DFT results

alpha-anhydrous magnesium chloride (R-3m), (0001) plane strained biaxially by +2% by PBEsol+D3(BJ) → calculated band gap 5.19 eV [experiment: unstrained MgCl2 (R-3m): band gap = 9.2 eV]
GeSi2N4 (Imma) by GGA-PBEsol → longest distance from Ge to its first shell of neighbours 1.978 Å
NaMoO3 (R-3c) by GGA-PBEsol → density of states within about 0.2 eV of the Fermi level 0.215 states/eV per atom
HfTaNbN3 (Imm2) by GGA-PBE → volume 11.1 Å³ per atom
Cu2InGaO4 (P-3m1), -2.4% biaxial strain in the (0001) plane by GGA-PBEsol → strain normal to the (0001) plane 1.289 %
Pb2TiSnO6 (Amm2) by GGA-PBEsol → lattice constant a 3.990 Å, lattice constant b 7.960 Å, lattice constant c 8.228 Å, density 8.602 g/cm³, mean distance to the nearest neighbour 2.042 Å
PbGe3S4 (Pm), with the lattice vectors of PbGe3Se4 by r²SCAN → mean electron mass 0.40 electron masses
zinc thioindate (P63mc), -3% strain along the [1-100] axis, no transverse cell relaxation by PBE+D3(BJ) → calculated band gap 0.21 eV [experiment: unstrained ZnIn2S4 (hexagonal layered, P63mc): band gap = 2.29 eV (powder, UV-Vis diffuse reflectance)]
Cd3B2Sn3C2 (P-6m2) by PET-OMAD-S (machine-learned potential) → lowest optical phonon at the zone centre (negative if imaginary) -54.80 cm⁻¹
InGaPSb (P3m1), (0001) plane strained biaxially by -1.2% by PET-OMat-S (machine-learned potential) → lowest optical phonon at the zone centre (negative if imaginary) 43.00 cm⁻¹
CaCdZn10 (P6/mmm), +1.2% [11-20] uniaxial strain by LDA → density of states within about 0.4 eV of the Fermi level 0.336 states/eV per atom
Ga2NP (Pmn21) by GGA-PBEsol → density 5.013 g/cm³, mean distance to the nearest neighbour 2.054 Å, lattice constant a 3.483 Å, lattice constant b 6.156 Å, lattice constant c 5.699 Å, mean distance from the Ga site to its first shell of neighbours 2.029 Å